According to HSE12s, a PbCO₂Cl(110) slab [C2/m] (8.3 Å thick film) has a calculated lowest direct bandgap of 4.818 eV.
According to HSE06, a GaIn₃NAs₃(010) slab [Cm] (4.0 Å thick film) has a calculated lowest direct bandgap of 2.500 eV.
At the N12-SX level, a Zn₂HgS₃(100) slab [Imm2] (5.8 Å thick film) shows a calculated lowest direct bandgap of 2.859 eV.
At the HISS level, a HgCu₂GeS₃Se(010) slab [Cm] (7.8 Å thick film) shows a calculated lowest direct bandgap of 2.514 eV.
According to HSE06, a PdCaSeO₆(112̄0) slab [P312] (10.0 Å thick film) has a calculated lowest direct bandgap of 2.020 eV.
According to HSE06, SnK₂Br₄ [C2/m] has a calculated lowest direct bandgap of 3.278 eV.
According to PBEsol, an AlBN₂(100) slab [P4̄m2] (12.6 Å thick film) has a calculated lowest direct bandgap of 2.396 eV.
At the HSE12s level, the (111) surface of Ca2RuH6 [Fm-3m] (12.3 Å film) shows a calculated lowest direct bandgap of 4.120 eV.
At the HSE06 level, a ZnNaKO₂(010) slab [C2/c] (9.6 Å thick film) shows a calculated lowest direct bandgap of 2.450 eV.
According to HSE06, a Na₂CsH₂F(010) slab [Immm] (4.6 Å thick film) has a calculated lowest direct bandgap of 4.173 eV.
At the HSE12s+SOC level, Hg₂NaRbBr₆ [R3̄] shows a calculated lowest direct bandgap of 3.298 eV.
At the PBEsol level, a LuFrSe₂(112̄0) slab [R3̄m] (4.1 Å thick film) shows a calculated lowest direct bandgap of 2.438 eV.
According to HSEsol, a 2D form of AsSeCl [P2₁/m] (2-layer-thick film) has a calculated lowest direct bandgap of 1.708 eV.
According to HSE06, an ordered Mg₀.₅Cd₀.₅S(010) slab [Pna2₁] (8.1 Å thick film) has a calculated lowest direct bandgap of 3.645 eV.
At the HSE12 level, the (001) surface of IrBiTe [P213] (16.3 Å film) shows a calculated lowest direct bandgap of 0.980 eV.
According to HSEsol, a CdMgSSe(100) slab [Pmn2₁] (6.2 Å thick film) has a calculated lowest direct bandgap of 3.267 eV.
At the LDA level, a GaIn₄NAs₄(100) slab [I4̄] (18.2 Å thick film) shows a calculated lowest direct bandgap of 0.458 eV.
At the HSE06 level, a CdPb₃S₄(100) slab [Imm2] (4.1 Å thick film) shows a calculated lowest direct bandgap of 3.005 eV.
At the HSE06 level, a Zn₂CdMgSe₄(010) slab [Cm] (8.2 Å thick film) shows a calculated lowest direct bandgap of 2.869 eV.
At the N12-SX level, an alpha-UO₃(101̄0) slab [P3̄m1] (19.5 Å thick film) shows a calculated lowest direct bandgap of 3.690 eV. Measurements on bulk UO3 (P21) find a band gap of 2.17 eV (experimental value quoted from Idriss).
At the PBEsol+D3(BJ) level, a Mg₃BN₃(0001) slab [P6₃/m] (6.7 Å thick film) shows a calculated lowest direct bandgap of 2.112 eV.
According to PBEsol, a KN₃(112̄0) slab [R3̄m] (10.3 Å thick film) has a calculated lowest direct bandgap of 3.956 eV.
At the HSE06 level, the (100) surface of InAl2As3 [Pmn21] (8.2 Å film) shows a calculated lowest direct bandgap of 2.158 eV.
According to HSE06, a Zn₂HgO₃(010) slab [Fdd2] (15.3 Å thick film) has a calculated lowest direct bandgap of 1.472 eV.
According to HSE06, a 2D form of Bi₂PbPo₄ [R3̄m] (2-layer-thick film) has a calculated lowest direct bandgap of 0.558 eV.
According to HSE06+D3, AsSe₂ [C2/m] has a calculated lowest direct bandgap of 1.661 eV.
According to HSE06, an InHBr(010) slab [C2/m] (13.1 Å thick film) has a calculated lowest direct bandgap of 2.882 eV.
According to r²SCAN, 2H-CdI₂ [P3̄m1] has a calculated lowest direct bandgap of 3.117 eV. In the lab, CdI2 (P63mc) shows a smallest direct gap of 3.8 eV (at an unstated temperature, by optical reflectivity, on a single crystal).
According to evGW0@PBEsol, a 2D form of SnPbS₂ [P2₁/c] (1L) has a calculated lowest direct bandgap of 2.820 eV.
According to TASK, a 2D form of Mo₂WSe₄Te₂ [Cm] (2-layer-thick film) has a calculated lowest direct bandgap of 0.928 eV.
According to HISS, SnPbPo₂ [R3̄m] has a calculated lowest direct bandgap of 0.320 eV.
According to HISS, Tl2SeI4 [I4/mmm] has a calculated lowest direct bandgap of 2.688 eV and a mh* (harmonic average over directions) of 0.690 m₀.